First-principles data

W3MoRu2 [No. 123] / SCAN / volume: 14.8 Å³ per atom
HgSnSe [No. 67] / DFT (r2SCAN) / density of states within about 0.2 eV of the Fermi level: 0.118 states/eV per atom
MgB2C2 [No. 58] / DFT (PBEsol) (remark: without LO-TO splitting) / top optical phonon: 1156 cm⁻¹
Hf2SnS2Se4 [No. 156], -1% uniaxial strain along [11-20] / r2SCAN+D3(BJ) / volume: 24.4 Å³ per atom
CuZrSn [No. 186] / WC / density of states within about 0.2 eV of the Fermi level: 0.422 states/eV per atom
SrNiZnAl2 [No. 107] / PET-OMat-S (machine-learned potential) / volume: 19.5 Å³ per atom
KAlSe2O8 [C2/m] / DFT (PBEsol) / bulk modulus: 36 GPa
AuCrO2 [No. 194] / r2SCAN+SOC (remark: not the ground state) / largest spin moment on one atom: 2.901 μB / largest orbital moment on one atom, in size: 0.019 μB
CuAgCoBr4 [I-4] / PBE0 / largest spin moment on one atom: 2.658 μB
La5Ag [No. 123] / MS-B86bl / energy of formation: -0.09 eV per atom
VWGe4 [C2/m] / HSE12 / calculated band gap: 0.00 eV
CaLaMg4As4 [No. 12] / optPBE-vdW / energy of formation: -0.98 eV per atom
BaMgCu2V2O8 [No. 147] / hybrid DFT (HSE06) (remark: without LO-TO splitting) / top optical phonon: 889 cm⁻¹
TaGaSeCl4 [No. 5] / rev-vdW-DF2 / volume: 26.3 Å³ per atom
FeCo4 [I4/m] / MEAM (force field) / lowest optical phonon at the zone centre (negative if imaginary): 173.0 cm⁻¹
Pd5Ge [C2/m] / DFT (PBEsol) / lowest optical phonon at the zone centre (negative if imaginary): 82.90 cm⁻¹
HfNiSi [No. 139] / HSEsol+SOC / calculated band gap: 0.00 eV
cristobalite-type aluminum phosphate [No. 82] / hybrid DFT (HSE06) (remark: doubtful: two programs disagree under PBEsol) / mean distance to the nearest neighbour: 1.555 Å
In3AlN3Sb [No. 160] / hybrid DFT (HSE06) / energy of formation: -0.04 eV per atom
YTi2InC [P4/mmm] / WC / calculated band gap: 0.00 eV
Zr3TiS8 [No. 166] / DFT (PBEsol) / volume: 21.7 Å³ per atom
zirconium silicate [No. 216] / DFT (PBEsol) (remark: without LO-TO splitting) / top optical phonon: 1049 cm⁻¹ [experiment: ZrSiO4 (zircon, tetragonal, I41/amd): highest zone-centre phonon = 1008 cm⁻¹ (Raman spectroscopy)]
MnCo5Ni2 [No. 139] / r2SCAN+rVV10 / density of states within about 0.2 eV of the Fermi level: 0.565 states/eV per atom / spin polarisation near the Fermi level: -51.55 % / largest spin moment on one atom: 3.439 μB
ScCu4In [No. 216] / DFT (r2SCAN) / lattice constant a: 7.014 Å / density: 7.968 g/cm³ / mean distance to the nearest neighbour: 2.621 Å